Sb4O5Br2 (P21/c): theory against experiment

### Volume
| source | value | notes |
|---|---|---|
| r2SCAN+rVV10 | 20.53 Å³/atom | calculated |
| r2SCAN | 21.2 Å³/atom | calculated |
| rev-vdW-DF2 | 21.12 Å³/atom | calculated |
| measured | 20.61 Å³/atom | 293 K, diffraction |

### Band gap
| source | value | notes |
|---|---|---|
| DD-r2SCANH with spin-orbit coupling | 3.62 eV | calculated |
| r2SCAN | 2.71 eV | calculated |
| HSE06 | 3.15 eV | calculated |
| rev-vdW-DF2 | 2.34 eV | calculated |
| r2SCAN+rVV10 | 2.59 eV | calculated |
| measured | 3.4 eV | powder, UV-vis absorption edge |